Benchmark for CaRh2B2 (Fddd)

Volume. Experiment gives 14.29 Å³/atom (diffraction). Calculations give 14.82 Å³/atom with MACE-MPA-0 (machine-learned potential), 14.36 Å³/atom with r²SCAN, 14.15 Å³/atom with GGA-PBEsol, 14.57 Å³/atom with GGA-PBE, 14.12 Å³/atom with PET-OMAD-S (machine-learned potential), 14.36 Å³/atom with r2SCAN+SOC and 14.26 Å³/atom with r2SCAN+rVV10.